{"formula": "Ba3SnTe4", "sg": "Pmm2", "xc": "SevenNet-0 (machine-learned potential)", "remark": "without LO-TO splitting", "highest optical phonon frequency at Γ [1/cm]": 113}
{"formula": "Hf2FeN", "sg": "R3m", "xc": "MACE-MPA-0 (machine-learned potential)", "Voigt–Reuss–Hill shear modulus [GPa]": 62.44, "Hill Young's modulus E_H [GPa]": 161.0, "elastic stiffness constant C11 [GPa]": 249.0, "elastic stiffness constant C12 [GPa]": 131.5, "elastic stiffness constant C13 [GPa]": 54.47, "elastic stiffness constant C33 [GPa]": 197.4}
{"formula": "C₂₂H₁₂Se₄", "sg": "P1̄", "xc": "LDA", "theoretical VBM–CBM gap [eV]": 1.46}
{"formula": "Co3Ni4", "sg": "R3", "case": "+4.5% shear strain between [1-100] and [0001]", "xc": "OFR2", "electronic density of states near the Fermi level (within about 0.2 eV) [states/eV per atom]": 1.076, "spin polarisation near the Fermi level [%]": -72.07, "largest single-site spin moment (m_max) [Bohr magnetons]": 1.710}
{"formula": "Hf₅VC₆", "sg": "C2/m", "xc": "optB88-vdW", "theoretical VBM–CBM gap [eV]": 0.00}
{"formula": "FeZn₆", "sg": "Fm3̄m", "case": "(111) biaxial strain, ε_∥ = +3%, ε_⊥ = 0", "xc": "PBEsol", "electronic density of states near the Fermi level (within about 0.2 eV) [states/eV per atom]": 0.289, "spin polarisation near the Fermi level [%]": 41.23, "magnetocrystalline anisotropy K per atom (K > 0 for an easy axis) [meV/atom]": 0.002, "MAE per unit volume (positive for easy-axis anisotropy) [MJ/m³]": 0.026, "orbital moment of the most magnetic element [Bohr magnetons]": 0.039, "ΔE vs. the undeformed cell [meV/atom]": 17.34}
{"formula": "P", "sg": "R3̄m", "xc": "HSE06+D3(BJ)", "theoretical VBM–CBM gap [eV]": 3.12, "expt.": "P (orthorhombic layered black phosphorus, Cmce): band gap = 0.3 eV (electrical measurements)"}
{"formula": "BiTaS₄", "sg": "C2/m", "xc": "LAK", "remark": "doubtful: it includes the strain energy of another functional's geometry", "formation energy [eV atom⁻¹]": -0.74}
{"formula": "Ba₄GeTeIBr", "sg": "Imma", "case": "ordered, space group Imma, 50% unlike pairs", "xc": "PBEsol", "volume [A^3/atom]": 40.4}
{"formula": "Ta₂NbW₅", "sg": "Amm2", "xc": "HSE12s+SOC", "theoretical VBM–CBM gap [eV]": 0.00}
{"formula": "Pt6SiSb", "sg": "P4/mmm", "xc": "PBEsol", "formation energy [eV atom⁻¹]": -0.24}
{"formula": "ZnGa2GeO6", "sg": "R3", "xc": "SevenNet-l3i5+D3(BJ) (machine-learned potential)", "Voigt–Reuss–Hill shear modulus [GPa]": 74.38, "Hill Young's modulus E_H [GPa]": 198.1, "elastic stiffness constant C11 [GPa]": 336.8, "elastic stiffness constant C12 [GPa]": 168.1, "elastic stiffness constant C13 [GPa]": 113.7, "elastic stiffness constant C33 [GPa]": 307.8}
{"formula": "Mn₂IrCo₂PdAl₂", "sg": "Imma", "xc": "PBEsol", "theoretical density [g/cm^3]": 9.544, "average nearest-neighbor distance ⟨d_NN⟩ [Å]": 2.523, "unit cell dimension a [Å]": 5.962, "b-axis lattice constant [Å]": 11.65, "c [Å]": 5.814}
{"formula": "Kr", "sg": "P6₃/mmc", "case": "at 1.5 gigapascals", "xc": "PET-MAD-S 1.6+D3(BJ) (machine-learned potential)", "volume [A^3/atom]": 36.2}
{"formula": "ordered Zr₀.₂₅Ti₀.₇₅Se₃", "sg": "Cm", "xc": "r²SCAN+D3(BJ)", "theoretical VBM–CBM gap [eV]": 0.30}
{"formula": "Mg3HgSSe3", "sg": "Pm", "xc": "HSE06", "theoretical lowest direct bandgap [eV]": 2.259, "50th-percentile optical transition energy [eV]": 6.933}
{"formula": "TiRhCoTl", "sg": "F4̄3m", "xc": "EV93", "net magnetization [μ_B/atom]": 0.27}
{"formula": "Cd₅Hg₂S₇", "sg": "R3m", "xc": "PBEsol", "direction-averaged hole mass m_h (harmonic mean) [m_e]": 0.160}
{"formula": "SnSSe", "sg": "Ima2", "case": "Ima2 order with 57% unlike pairs", "xc": "HSE06+D3(BJ)", "remark": "doubtful: it includes the strain energy of another functional's geometry", "configurational energy relative to the ordered Ima2 structure containing 71% unlike pairs [meV/atom]": -2.740}
{"formula": "FeCu₃", "sg": "I4/mmm", "xc": "HSE03", "net magnetization [μ_B/atom]": 0.86}
{"formula": "Sr₄Pd₃Sn", "sg": "Pmm2", "case": "constrained to the Sr₄Ag₃Sn lattice", "xc": "r2SCAN", "electronic density of states near the Fermi level (within about 0.2 eV) [states/eV per atom]": 0.484}
{"formula": "Al₂B₆N₅P₃", "sg": "P3m1", "case": "-1% uniaxial strain parallel to [11̄00]", "xc": "GFN1-xTB (tight binding)", "volume [A^3/atom]": 9.6}
{"formula": "FeNi₉Zn₂", "sg": "P4/mmm", "case": "under biaxial strain of -1% in the (001) plane", "xc": "r2SCAN", "net magnetization [μ_B/atom]": 0.64}
{"formula": "BaPb₂Te₃", "sg": "P3̄m1", "xc": "HSE06", "theoretical lowest direct bandgap [eV]": 1.793, "Voigt–Reuss–Hill shear modulus [GPa]": 21.72, "Hill Young's modulus E_H [GPa]": 54.63, "elastic stiffness constant C11 [GPa]": 63.56, "elastic stiffness constant C12 [GPa]": 17.05, "elastic stiffness constant C13 [GPa]": 29.70}